Crystal & Space group & Case & measured & Method & Computed band gap [eV] \\
\hline
α-Ge & - & - & - & PBE0 & 0.71 \\
Sn4NF4Cl & Cm & - & - & HSE06@PBE & 2.60 \\
Al2PBr & P-6m2 & under an applied pressure of 2 GPa & - & PBE0 & 0.00 \\
Na7LiB4O10 & P1 & under biaxial strain of +2% in the (001) plane & - & HSE06@PBE & 5.30 \\
cubic perovskite BaZrO3 & - & under biaxial strain of -1% in the (111) plane & unstrained BaZrO3 (Pm-3m): band gap = 5.02 eV (powder, diffuse reflectance) & optB88-vdW & 3.07 \\
fergusonite YNbO4 & C2/c & at 5 GPa & YNbO4 (C2/c) at ambient pressure: band gap = 4.1 eV (powder, absorption edge and luminescence excitation) & HSE06@PBE & 5.63 \\
WZrSe2Te2 & P3m1 & - & - & r2SCAN & 0.00 \\
W3MoSe7Te & P3m1 & - & - & PBE0@PBE & 1.85 \\
PbMg3S2Se2 & Cmmm & - & - & LDA (VWN) & 1.07 \\
wurtzite GaAs & - & - & GaAs (phase not stated): band gap = 1.4 eV (cesiated surface) & HSE06 & 0.94 \\
Cs2TlBiBr6 (cesium thallium bismuth bromide) & Fm-3m & under biaxial strain of -1.5% in the (001) plane & - & HSE06@PBE & 2.04 \\
Sc4O3S3 & P2/m & under an applied pressure of 8 GPa & - & r2SCAN+D3(BJ) & 0.21 \\
SnSe2 (tin selenide) & - & two-dimensional crystal, +2% equibiaxial in-plane strain & - & HSE06@PBE & 1.46 \\
cubic SrTiO3 & - & under an applied pressure of 4 GPa & SrTiO3 (Pm-3m) at ambient pressure: band gap = 3.2 eV (powder, photoelectrochemical photocurrent spectrum) & WC & 1.83 \\
ordered Cd0.5Hg0.5Se & P-4m2 & - & - & LAK & 0.45 \\
CuAu-ordered GaAlAs2 & P-4m2 & +2% biaxial strain in the (001) plane, other dimensions held & - & SCAN & 1.11 \\
FeMg3S8 (iron magnesium sulfide) & R-3 & - & - & PBE & 0.32 \\
CaCu5-type LaCo5 & P6/mmm & +2.4% biaxial strain in the (11-20) plane & - & PBEsol & 0.00 \\
ordered In0.5Ga0.5P & P3m1 & under biaxial strain of -1.2% in the (0001) plane & unstrained In0.5Ga0.5P (phase not stated): band gap = 1.86 eV (lattice-matched to GaAs; varies with ordering) & HSE06@PBE & 1.51 \\
quartz-type GeO2 & - & - & band gap = 6.6 eV (hexagonal, quartz type) & HSE06 & 5.34 \\
NaScZr2O6 (sodium scandium zirconium oxide) & I-42m & - & - & PBE & 3.04 \\
intermetallic PdCu4Al4Sn & Cm & under biaxial strain of +1% in the (001) plane & - & PBE & 0.00 \\
Li6NBr3 & Fm-3m & at 16 GPa & - & rSCAN & 2.92 \\
cubic AlP & - & - & band gap = 2.4 eV (zincblende, indirect) & PBE+D4 & 1.57 \\